Calculated properties

r²SCAN predicts that rhombohedral Ga2Sr3O6 [R3] has a density of 4.62 g/cm³, an energy above competing phases of 33 meV/atom and a cohesive energy of 5.19 eV/atom.
r²SCAN+rVV10 gives Mo (110)/TaN (001) (rock salt structure) a contact angle of 83.5 degrees and a spacing of 2.10 Å.
r²SCAN+rVV10 predicts that P21/m HfTe3(001) on Cmcm TlI(111) has a shortest distance across of 3.55 Å and an interface dipole of -0.0939 eV.
r²SCAN gives Cu2GaBSe4 [I-4] a shear modulus of 40 GPa and a Young's modulus of 104 GPa.
r²SCAN+rVV10 with HSE06 band edges predicts that the tetragonal HfO2 (001)/NaYS2 (10-14) heterointerface has a valence offset (film less substrate) of -2.66 eV and a conduction offset (film less substrate) of 0.468 eV.
r²SCAN+rVV10 with HSE06 band edges gives the MgBr2 (0001)/GaAs (100) heterointerface, lattice match 4 a valence offset (film less substrate) of -3.25 eV and a conduction offset (film less substrate) of 0.900 eV.
When Ba2SiO4 (Pnma) is measured, the volume is 15.84 Å³/atom (diffraction). r²SCAN gives orthorhombic Ba2SiO4 [Pnma] a volume of 16.0 Å³ per atom.
r²SCAN+rVV10 with HSE06 band edges predicts that MoTeSe on PtTeS has an electron barrier from the lower sheet into the upper of 0.927 eV.
r²SCAN+rVV10 gives Fm-3m Al(110) on Fm-3m Ba2MgWO6(110), fit 3 a shortest distance across of 1.77 Å and an interface dipole of 1.25 eV.
r²SCAN+rVV10 gives ThOTe (001) with a monoclinic Ga2O3 (100) overlayer a work of separation of 0.334 J/m², a shortest distance across of 3.24 Å and an interface dipole of 0.307 eV.
r²SCAN+rVV10 with HSE06 band edges gives the bcc W (110)/BP (110) interface (remark: this method failed a lab check: a barrier's change between two metals on one substrate) an electron barrier of 0.853 eV and a hole barrier of 1.10 eV.
HSE06 with spin–orbit coupling gives the Si/SiSn (Sn content 9.375%) heterojunction grown on Si0.3Ge0.7(001) a hole barrier from the first layer into the second of -0.122 eV and a computed first layer's gap of 0.660 eV.